DFT results

Within DFT-HSE06, Ga4TeSe3 [P6_3mc] is found to have a calculated least direct gap of 1.44 eV and a calculated band gap with spin-orbit coupling of 1.17 eV.
Within DFT-PBEsol, Ga2GeTe [I-42d] is found to have a calculated least direct gap of 0.24 eV.
hexagonal diamond silicon [P6_3/mmc] was studied in LAK, where its calculated least direct gap equals 1.75 eV. When Si (Fd-3m) is measured, the smallest direct gap is 3.4 eV (300 K).
Within DFT-HSE06, Ge2SeS [P21/m] is found to have a calculated least direct gap of 1.57 eV. In experiments on Ge2SeS (alloy, Pnma), the smallest direct gap is 1.38 eV (polarised absorption and photoreflectance).
Within DFT-HSE06, Ca2PI [R-3m] is found to have a calculated least direct gap of 2.76 eV, a density of 3.31 g/cm³ and an energy above competing phases of -54 meV/atom.
Within DFT-HSE06, AlSiS [R-3m] is found to have a calculated least direct gap of 2.16 eV.
magnesium hafnate [R-3] was studied in DFT-HSE06, where its calculated least direct gap equals 6.78 eV and its calculated band gap with spin-orbit coupling equals 6.72 eV.
MgTeF6 [R-3] was studied in DFT-HSE06, where its calculated least direct gap equals 5.73 eV and its calculated band gap with spin-orbit coupling equals 5.51 eV.
Within DFT-HSE06, Cu6CrO8 [P-1] is found to have a calculated least direct gap of 1.37 eV.
Cs2K5O2Br3 [I4/mmm] was studied in DFT-HSE06, where its calculated least direct gap equals 2.41 eV.
ZnSnAsP [Cc] was studied in DFT-HSE06, where its calculated least direct gap equals 1.21 eV.
CsLuCdTe3 [Cmcm] was studied in DFT-HSE06, where its calculated least direct gap equals 2.30 eV.
Ca3Zr2O7 [Cmcm] was studied in DFT-HSE06, where its calculated least direct gap equals 5.04 eV.
Within DFT-HSE06, Ti2O(PO4)2·2H2O [P-1] is found to have a calculated least direct gap of 4.57 eV.
calcium titanate [R-3] (nonmagnetic calculation) was studied in DFT-r2SCAN, where its calculated least direct gap equals 4.15 eV. Measurements on CaTiO3 (orthorhombic perovskite, Pnma) find a smallest direct gap of 3.5 eV (Gamma-Gamma, approximate).
Cu2HgSnTe4 [I-42m] was studied in DFT-HSE06, where its calculated least direct gap equals 0.39 eV and its calculated band gap with spin-orbit coupling equals 0.14 eV.
Within DFT-HSE06, MoMn2P12 [C2/c] is found to have a calculated least direct gap of 1.17 eV, a density of 4.51 g/cm³ and an energy above competing phases of 16 meV/atom.
As2TeSe2 [P21/c] was studied in DFT-HSE06, where its calculated least direct gap equals 2.10 eV.
MnWO4 [P2/c] was studied in DFT-HSE06, where its calculated least direct gap equals 3.63 eV, its density equals 7.23 g/cm³ and its energy above competing phases equals -82 meV/atom. Measurements on MnWO4 (P2/c) find a density of 7.12 g/cm³ (huebnerite, specific gravity).
Within DFT-HSE06, Cu2HgSiSe2S2 [C2] is found to have a calculated least direct gap of 1.20 eV and a calculated band gap with spin-orbit coupling of 1.19 eV.
Within DFT-HSE06, Mg4ZnO5 [C2/m] is found to have a calculated least direct gap of 5.78 eV, a density of 4.30 g/cm³ and an energy above competing phases of 24 meV/atom.
Within DFT-HSE06, BaPtI6 [C2/c] is found to have a calculated least direct gap of 1.67 eV and a calculated band gap with spin-orbit coupling of 1.26 eV.
Within DFT-HSE06, SiAs4Te7 [P-3m1] is found to have a calculated least direct gap of 0.37 eV.
strontium peroxide [I4/mmm] was studied in DFT-r2SCAN, where its calculated least direct gap equals 3.48 eV.